First-principles data

formula  symmetry  case  method  remark  computed band gap Eg [eV]  measured
SnGe5N8  F-43m, #216  -  GLLB-SC  -  2.34  -
AlInN2  Pna2_1, #33  -  r2SCAN+rVV10  -  1.91  Al0.5In0.5N (alloy, wurtzite, P63mc): optical gap = 2.56 eV (film, sputtered on sapphire, degenerate n-type 10^20-10^21 cm-3, Burstein-Moss shifted)
cubic magnesium germanide  -  -  optB88-vdW  -  0.44  band gap = 0.55 eV (polycrystal, thermal gap, extrapolated to 0 K)
Ga2InN3  I-4m2, #119  -2% biaxial strain in the (001) plane  HSE06@PBE  -  1.82  -
Zn5S4Se  I-4m2, #119  -2.4% biaxial strain in the (001) plane  HSEsol  -  2.93  -
MgZn2SeTe2  P3m1  -  hybrid DFT (HSE06)  -  1.47  -
BiSnCuCo  P3m1, #156  -  rSCAN  -  0.00  -
scandium oxide  Pna2_1, #33  -  r2SCAN+rVV10  -  4.73  Sc2O3 (Ia-3): band gap = 6.0 eV (approximate)
BaScInSi2  Cmmm  -  DFT (r2SCAN)  -  0.00  -
iron selenide  -  2D sheet, +2% biaxial strain in its plane  DFT (PBEsol)  doubtful  0.00  -
LaScO3  R-3c  at 6 GPa  GW (G0W0 from PBE)  -  6.14  LaScO3 (Pnma) at ambient pressure: band gap = 6.0 eV (onset of optical conductivity)
AlGa2In3P6  Cm, #8  +2% uniaxial strain along [100]  PBE0@PBE  -  2.20  -
SiH  P-3m1, #164  -  HSE06@PBE  -  2.70  -
zirconia  Pca2_1, #29  -1% biaxial strain in the (001) plane  TPSS  -  4.04  ZrO2 (phase not stated): band gap = 5.8 eV (gate oxide)
WGeSi  Ibam, #72  -  DFT (r2SCAN)  -  0.00  -
In2PAs  P-4m2, #115  -  B3PW91  -  0.82  -